| compound | space group | system | experiment | theory | remark | result |
|---|---|---|---|---|---|---|
| hexagonal tungsten silicide | P6222, #180 | - | a = 4.614, c = 6.414 Å (CrSi2 type, hexagonal, 300 K), density 10.12 g/cm³ (CrSi2 type (C40), X-ray density) | r²SCAN | - | unit-cell parameter a 4.579 Å; lattice constant c 6.610 Å; volumetric mass density 9.960 g/cm³; avg. NN distance rNN 2.563 Å |
| As5 Ga1 In6 Sb2 | R3m, #160 | - | - | PET-MAD-S 1.6 (machine-learned potential) | without LO-TO splitting | highest phonon wavenumber at q = 0 (without LO–TO splitting) 229 cm^-1 |
| MgZnO2 | C2/m | +2% uniaxial strain along [001] | - | MACE-MPA-0 (machine-learned potential) | - | atomic volume 10.0 Å³/atom |
| Mo1 S2 Se2 W1 | Cm, #8 | uniaxial strain ∥ [001]: +3.6%, transverse dimensions constant | Mo1 S2 Se2 W1 (alloy, P63/mmc): optical gap 1.74 eV (nanostructure, UV-Vis absorbance) | mBJ | - | calculated energy band gap 0.90 eV |
| Se4 Ta1 W1 | P-6m2, #187 | +1% [11-20] uniaxial strain | - | PBE+D3(BJ) | - | atomic volume 20.7 Å³/atom |
| Hf1 S1 Se1 | P3m1, #156 | -1.5% [0001] uniaxial strain | - | r²SCAN | - | calculated energy band gap 0.86 eV |
| K2 Pt1 Si2 | P-3m1, #164 | - | - | WC | - | formation enthalpy 0.06 eV per atom |
| Cd1 H2 O4 Ti1 | Pm, #6 | - | - | MACE-MPA-0 (machine-learned potential) | - | atomic volume 10.0 Å³/atom |
| Al2 O6 Sc1 Y1 | I-42m, #121 | - | - | DFT-LDA | - | calculated Eg^dir 2.977 eV |
| Mo3Cr3Si2 | R32 | -3% uniaxial strain along [0001] | - | CHGNet 0.3.0 (machine-learned potential) | - | atomic volume 13.3 Å³/atom |
| Ba1 O6 Sr1 Ta2 | Imm2, #44 | fixed BaSrRu2O6 cell | - | GGA-PBEsol | - | average DOS within approximately ±0.2 eV of the Fermi level 0.197 states/eV per atom |
| Ge1 N4 O2 Si2 Ti1 | P1, #1 | +1% [010] uniaxial strain | - | GGA-PBEsol | doubtful | conduction-band effective mass 1.41 m0 |